With PET-OMAD-S+D3(BJ) (machine-learned potential), we obtain for ordered Ga₀.₅Al₀.₅P₀.₅Sb₀.₅ (R3m) (remark: without LO-TO splitting) a highest Γ-point phonon frequency of 399 1/cm.

With GGA-PBEsol, we obtain for monoclinic AlGaO₃ (C2/m) a formation energy from the elements of -2.55 eV/atom.

With r²SCAN, we obtain for ordered Na₀.₅Li₀.₅Pd₃ (C2/m) an a-axis lattice constant of 8.867 Å, a unit cell dimension b of 3.884 Å, a c lattice constant of 7.765 Å, a ρ_calc of 9.227 g/cm3, an average nearest-neighbor distance of 2.712 Å and a lattice parameter β (conventional cell) of 115.9 degrees.

With PET-OMAD-S (machine-learned potential), we obtain for ordered NbAs₀.₂₅P₀.₇₅ (C2) ((001) in-plane biaxial strain of +0.5%) an energy relative to the unstrained structure of 0.939 meV/atom and an avg. in-plane stress (+ = tension) of 1.861 GPa.

Calculations on ordered In₀.₇₅Ga₀.₂₅Sb (P-43m) with MACE-MPA-0+D3(BJ) (machine-learned potential) yield a Hill shear modulus of 18.77 GPa, a Hill Young's modulus EH of 49.73 GPa, an elastic stiffness c11 of 61.23 GPa, an elastic stiffness c12 of 40.26 GPa, an elastic stiffness c44 of 27.71 GPa and a Hill-averaged Poisson ratio of 0.325.

With GGA-PBEsol, we obtain for cubic double perovskite Ba₂ZnReO₆ a largest local magnetic moment (spin contribution) of 0.707 μ_B.

Calculations on Na₂NiSbF₇ (Imma) with PBE+U yield an average volume per atom of 14.5 Å^3/atom.

With GGA-PBEsol, we obtain for the lanthanum boride LaB₂ (P6/mmm) (+3% equibiaxial strain in (11-20), other strain components zero) a lowest ω_opt(Γ) (< 0 if imaginary) of 248.4 1/cm.

With WC, we obtain for the calcium copper selenide CaCuSe₂ (P4/mmm) (remark: doubtful) a N(E) within ~0.2 eV of EF of 0.368 states/eV per atom and a mean carrier speed at the Fermi energy of 5.856 10⁵ m/s.

Calculations on intermetallic Co₃PdPt₃ (R3) with GGA-PBE yield a N(E) within ~0.2 eV of EF of 1.009 states/eV per atom, an electron spin polarization in an energy window around EF of -54.81 % and a largest local magnetic moment (spin contribution) of 1.908 μ_B.

With r²SCAN, we obtain for ordered GaP₀.₂₅Sb₀.₇₅ (P-43m) a K0 of 60 GPa.

With WC, we obtain for intermetallic Mn₂CoNi (Pmmm) ((100) in-plane biaxial strain of +2.25%) a theoretical VBM–CBM gap of 0.00 eV.

With LDA+SOC, we obtain for CdI2-type tin(IV) selenide ((0001) in-plane biaxial strain of +2%) an energy relative to the unstrained structure of 6.135 meV/atom and an avg. in-plane stress (+ = tension) of 1.898 GPa.

With SevenNet-l3i5 (machine-learned potential), we obtain for ordered LiTa₀.₅Nb₀.₅O₃ (Pmm2) a formation energy from the elements of -2.51 eV/atom.

Calculations on ordered In₀.₅Ga₀.₅Se₀.₅Te₀.₅ (P-6m2) (under an applied pressure of 2 GPa) with optB88-vdW yield an average volume per atom of 29.5 Å^3/atom.

With r²SCAN, we obtain for an atomically thin sheet of ordered W₀.₅Mo₀.₅Se₀.₇₅S₀.₂₅Te (in-plane strain: +0.5%, biaxial) a harmonic average of the effective mass of holes over crystal directions of 8.330 mₑ, an energy relative to the unstrained structure of 0.584 meV/atom and an average in-plane stress (tensile positive) of 0.635 N/m.

With r²SCAN, we obtain for zirconium germanate (Pmn2₁) ((100) in-plane biaxial strain of -1.5%) an average volume per atom of 10.9 Å^3/atom. In the lab, unstrained ZrGeO4 (I41/a) shows a volume of 10.41 Å³/atom (diffraction).

With PET-OMat-S (machine-learned potential), we obtain for the titanium molybdenum nitride TiMoN₂ (P-3m1) (remark: without LO-TO splitting) a highest Γ-point phonon frequency of 562 1/cm.

Calculations on the niobium titanium oxide Nb₃TiO₈ (C2/m) ((001) in-plane biaxial strain of -1.5%) with GGA-PBE yield a longest Ti–neighbour distance in the first coordination sphere of 2.021 Å and a (001) out-of-plane strain of 1.855 %.

Calculations on ordered Nb₀.₅Ta₀.₅WSe₄ (P3m1) with r²SCAN (remark: doubtful: it includes the strain energy of another functional's geometry) yield a formation energy from the elements of -0.75 eV/atom.

Calculations on ordered Sn₀.₂Si₀.₈C (I-4) with GFN1-xTB (tight binding) yield a harmonic average of the effective mass of holes over crystal directions of 0.777 mₑ.

With GGA-PBE, we obtain for BaCaTi2O6 (P4/mmm) (P4/mmm order with 33% unlike pairs) (remark: doubtful: it includes the strain energy of another functional's geometry) a ΔE relative to the Fm-3m configuration of -17.61 meV/atom.

Calculations on beta-quartz GeO2 (P6222) with GGA-PBEsol yield a theoretical VBM–CBM gap of 2.83 eV. Experimentally, GeO2 (rutile, P42/mnm) has an optical gap of 5.35 eV (direct-allowed transition).

Calculations on Si4C3Ge (Amm2) (+1.6% uniaxial strain along [010]) with GGA-PBEsol yield a N(E) within ~0.2 eV of EF of 0.109 states/eV per atom, an energy relative to the unstrained structure of 1.852 meV/atom and a uniaxial stress (+ tensile, − compressive) of 3.300 GPa.

Calculations on B20 manganese monosilicide ((001) in-plane biaxial strain of -0.5%) with LDA yield a net magnetic moment μ of 0.38 μB/atom. In experiments on unstrained MnSi (cubic B20, P213), the saturation moment per atom is 0.2 μB (single crystal, SQUID magnetometry).

With PET-OMat-S (machine-learned potential), we obtain for LaSbFe2O6 (R32) an average volume per atom of 12.3 Å^3/atom.

Calculations on B1 lithium chloride ((001) in-plane biaxial strain of -2%) with r²SCAN (remark: without LO-TO splitting) yield a highest Γ-point phonon frequency of 239 1/cm. As measured, LiCl (Fm-3m) has a highest zone-centre phonon of 201 cm⁻¹ (film, far-infrared transmission).

With MS2, we obtain for intermetallic Au₂CuIn (P3m1) a theoretical VBM–CBM gap of 0.00 eV.

With PET-OMat-S (machine-learned potential), we obtain for the lithium cobalt fluoride Li₃CoF₆ (R-3) a lowest ω_opt(Γ) (< 0 if imaginary) of 112.5 1/cm.

With GGA-PBEsol, we obtain for CoAuCu (P3m1) a N(E) within ~0.4 eV of EF of 0.920 states/eV per atom and a largest local magnetic moment (spin contribution) of 1.672 μ_B.

Calculations on rutile ferrous fluoride ((001) in-plane biaxial strain of -1%) with GGA-PBE (remark: doubtful: it relaxed to a cell whose proportions differ from the given one's by over 8%) yield a net magnetic moment μ of 0.00 μB/atom. Measurements on FeF2 (amorphous) find a saturation moment per atom of 1.3 μB (film, approximate; saturated at high field, below 21 K, magnetization).

With PBE+U, we obtain for the gadolinium iridium silicide GdIr₂Si (Pnma) a largest local magnetic moment (spin contribution) of 6.890 μ_B.